MACE-MPA-0 (machine-learned potential) run on CoNi3In4 (Im-3m, No. 229) finished: ΔE_f = -0.05 eV/atom
PBEsol run on HfNb (P21/m, No. 11) finished: atomic volume = 19.4 Å^3/atom
DSH run on rubidium iodate (Pmn21, No. 31), in the unit cell of CsIO3 finished: calculated bandgap = 5.31 eV [experimental value: unstrained RbIO3 (R3m): band gap = 4.0 eV (powder)]
HSE06+D3 run on ruthenium tetroxide (C2/c, No. 15), at 1.5 gigapascals finished: atomic volume = 14.7 Å^3/atom
r2SCAN run on SbRh3 (Pm-3m, No. 221), biaxially strained by +2.4% in the (001) plane, cell otherwise fixed finished: wavenumber of the lowest-lying optical phonon at the Brillouin zone centre (negative if imaginary) = 91.90 cm⁻¹
HSE06 run on PdAu2In4 (R-3m, No. 166) (remark: without LO-TO splitting) finished: maximum zone-center phonon frequency (no LO-TO splitting) = 176 cm⁻¹
PET-OMat-S (machine-learned potential) run on beta-tellurium trioxide, [0001] axis strained uniaxially by -0.8% finished: strain energy = 0.459 meV/atom, stress along the uniaxial loading direction (positive for tension) = -1.518 GPa
DD-PBE0 run on BSF (P3m1) finished: calculated bandgap = 5.67 eV